Simulation summary

LiGaTi2O6 [R3, no. 146] was studied in r2SCANh, where its atomic volume equals 9.8 Å3/atom.
SrAlGeO3(BO3) [R-3, no. 148] was studied in Boltzmann equation in the hybrid HSE06, where its relative weight of the Wigner coherence term in κ_lat at 300 K (BTE with the HSE06 hybrid functional) equals 5.01 %, its κL,max/κL,min (HSE06, 300 K) equals 3.6, its phonon thermal conductivity κph at 300 K in the direction of poorest heat conduction, calculated with HSE06 equals 2.78 W/(m K), its mode-averaged phonon linewidth normalized by frequency at 300 K with the HSE06 hybrid functional equals 1.4 % and its mean phonon thermal conductivity at 300 K from Boltzmann transport with the HSE06 hybrid functional equals 7.66 W/(m K).
Ta3N2 [P63/mmc, no. 194] was studied in r2SCAN+rVV10, where its calculated electronic band gap equals 0.00 eV.
Within HSE06 with spin-orbit coupling where it matters, over all directions, CuAlSi2P4 [I-4, no. 82] is found to have a me* of 0.38 m_0.
KFe2As2 [I4/mmm, no. 139] was studied in r²SCAN, where its bulk modulus B0 equals 36 GPa. When it is measured, the bulk modulus is 40 GPa (tetragonal ThCr2Si2-type, powder, 300 K, high-pressure synchrotron XRD).
Cs2NaSn3Sb3 [P3m1] (temperature: 600, bands: hse06, carriers: electrons, doping: 19) was studied in strained cells' stresses (r2SCAN+rVV10), where its longitudinal modulus CL as entered in AMSET equals 46 GPa.
Within r2SCAN+rVV10, InAs is found to have a maximum directional lattice thermal conductivity at 300 K from the Boltzmann transport equation with r2SCAN of 26.81 W/(m K) and an increase in lattice thermal conductivity on isotopic purification at 300 K (dispersion-corrected r2SCAN) of 0.2 %.
Within HSE06+D3, BHS [Pnnm] is found to have a calculated Eg (direct) of 4.73 eV and a mass density of 2.15 g/cm^3.
Within PBEsol, SrCu2Ga [R-3m, no. 166] is found to have a bulk modulus B0 of 60 GPa.
CaFe3Ti4O12 [R3, no. 146] was studied in r2SCAN+U, where its atomic volume equals 10.5 Å3/atom.
ordered SnTe0.75Se0.25 [Pm, no. 6] was studied in r2SCAN+rVV10, where its E_f equals -0.31 eV per atom.
Within r²SCAN, Ba3CaMg5Bi6(11-21) surface [P31m, no. 157] is found to have a specific surface energy of 0.36 J/m^2.